Computed values

orthorhombic Ga2Zr (010) (#65), film 6.5 angstroms in thickness by LDA => mean density of states in a window of roughly ±0.2 eV centred on E_F 0.382 states/eV per atom
orthorhombic Nb2TiHfGe8 (#21) by r²SCAN (remark: doubtful: it includes the strain energy of another functional's geometry) => E_f -0.4 eV per atom
trigonal In3P2As (11-20) (#156), film 4.2 angstroms in thickness by LDA => EA 3.9 eV
rhombohedral SnPbSeTe (11-20) (#160), film 8.9 angstroms in thickness by PBE => ⟨d_NN⟩ 2.867 angstrom, geometric slab thickness excluding atomic radii 6.920 angstrom, shortest interatomic contact 2.775 angstrom
rhombohedral ordered Ga0.6In0.4Sb (#160), neutral missing Sb atom (VSb) (site 1 of 5), 30-atom supercell, referenced to the pure elements by r²SCAN (remark: doubtful: it includes the strain energy of another functional's geometry) => formation enthalpy 2.1 eV
HfZr3NbN5 (Cm), neutral Zr vacancy (site 3 of 3), 30-atom cell, from the pure elements by SevenNet-0 (machine-learned potential) => formation enthalpy 2.4 eV
tetragonal Ti2ZrHfO8 (#82) by MACE-MPA-0 (machine-learned potential) (remark: doubtful: the cell and its end members may not have kept one structure) => HfZr3O8–HfTi3O8 mixing energy (I-42m endmembers as reference) -60.37 meV per atom
rhombohedral Ga2In2PAs3 (11-20) (#160), film 10.2 angstroms in thickness by LDA => ⟨d_NN⟩ 2.440 angstrom, geometric slab thickness excluding atomic radii 8.987 angstrom, shortest interatomic contact 2.335 angstrom
orthorhombic NiTiGe2 (100) (#31), film 5.8 angstroms in thickness by r²SCAN => mean density of states in a window of roughly ±0.2 eV centred on E_F 0.751 states/eV per atom
hexagonal ordered In0.5Ga0.5S (#187), neutral missing Ga atom (VGa), supercell size: 32 atoms by PBE+D3(BJ) (remark: doubtful: the moment doesn't fit the electron count, so bands are partly filled on this k-mesh) => net spin magnetization integrated over the cell 0.501 Bohr magnetons, maximum local spin moment 0.045 Bohr magnetons
L10 AgAu (110) (#123), film 6.2 angstroms in thickness by PBE => work function φ 4.7 eV
Mg2SiGeP4 (I-4) by r²SCAN => mean atomic volume 21 A^3/atom
hexagonal ordered Ta0.5Nb0.5C (#187), W incorporated on the Nb sublattice (WNb), substituted fraction x = 1/8 by r²SCAN => lattice parameter a 3.690 angstrom, lattice parameter c 4.415 angstrom, average of the 5 shortest interatomic distances from the doping site 2.122 angstrom, relative change in volume per atom -0.577 %
monoclinic Ga3InAl2Sb6 (#8), neutral antisite In on the Sb sublattice (InSb) (site 3 of 4), 36-atom supercell, referenced to the pure elements by r²SCAN => formation enthalpy 1.8 eV
monoclinic Ti4CN (100) (#12), film 8.9 angstroms in thickness by LDA (remark: doubtful: it includes the strain energy of another functional's geometry) => specific surface energy 2.5 J m⁻²
trigonal Cd3SSe2 (#164) by PBE => mean density of states in a window of roughly ±0.4 eV centred on E_F 0.135 states/eV per atom
MnTe2, (001) film, about 8 Å thick, with Sn for the outermost Mn by r²SCAN => net magnetization 0.3 μ_B/atom
monoclinic WMoTi2C2N2 (#6) by PBE => computed energy band gap 0.0 eV
B1 niobium carbide (001), film 13.3 angstroms in thickness by PBEsol => work function φ 3.8 eV [experiment: NbC (Fm-3m): work function 3.8 eV]
tetragonal ordered Ga0.8Al0.2As (100) (#82), film 4.5 angstroms in thickness by PBEsol => work function φ 4.6 eV
cubic CoScTe (110) (#216), film 8.6 angstroms in thickness by PBE => ionization potential (IP) 3.5 eV
monoclinic Al5GaPSb4As (#6) by PBE => harmonic mean of the directional hole effective masses 0.159 m0, GaAl5PAs5–GaAl5PSb5 mixing energy (Pm endmembers as reference) 10.26 meV per atom
monoclinic PbSb2O3S3 (#8), neutral antisite Pb on the Sb sublattice (PbSb), 27-atom supercell, referenced to the pure elements by r²SCAN => formation enthalpy 2.2 eV
C15 Ir2Y (#227), neutral antisite Ir on the Y sublattice (IrY), 24-atom cell, Y-rich growth conditions by MACE-MPA-0 (machine-learned potential) => formation enthalpy 5.0 eV
orthorhombic PbSe (lead selenide) (#63) by PBEsol (remark: doubtful: it includes the strain energy of another functional's geometry) => E_f -0.5 eV per atom [experiment: PbSe (Fm-3m): formation enthalpy -102.9 kJ/mol (298 K)]
α-molybdenum trioxide (#62) by vdW-DF2 => computed energy band gap 1.7 eV [experiment: band gap 3.2 eV (orthorhombic alpha-MoO3)]
monoclinic PtSn2S3Se3 (#8), sheet, 2-layer slab by rVV10 => cleaving energy 0.4 J m⁻²
trigonal WTaSi2C4 (#156), N incorporated on the C sublattice (NC) (next to 3 Si and 1 Ta), substituted fraction x = 1/16 by r²SCAN => ΔE_sub -1.4 eV
rhombohedral Al4NiCoRu2 (#166) by PBE => mean density of states in a window of roughly ±0.4 eV centred on E_F 0.270 states/eV per atom
rutile vanadium dioxide (100) (#136), film 9.2 angstroms in thickness by PET-OMat-S (machine-learned potential) => specific surface energy 1.0 J m⁻²
rhombohedral Sn2ZnCdO6 (#146), Al incorporated on the Sn sublattice (AlSn) (site 1 of 2), substituted fraction x = 1/8 by AM05 => net spin magnetization integrated over the cell 1 Bohr magnetons, maximum local spin moment 0.100 Bohr magnetons
SnSi3 (R3), As substituting for Sn (site 3 of 3), 1 in 6 by AM05 (remark: doubtful: it includes the strain energy of another functional's geometry) => ΔE_sub 0.1 eV